First-principles data

Sn₇C in Pmm2 by DFT-PBEsol => density of states within about 0.2 eV of the Fermi energy 0.222 states/eV per atom
ordered In₁.₅Al₀.₅Te₃ in R3 by MACE-MPA-0 (machine-learned potential) (remark: without LO-TO splitting) => highest optical phonon frequency at Γ 183 1/cm
SrRh2B2N in I4/mmm, at 10 GPa by DFT-HSE06 => calculated band gap 0.0 eV
MoPt₂ in I4/mmm by DFT-r2SCAN => volume per atom 16 Å³/atom [experiment: MoPt2 (Immm): volume 15.06 Å³/atom (diffraction)]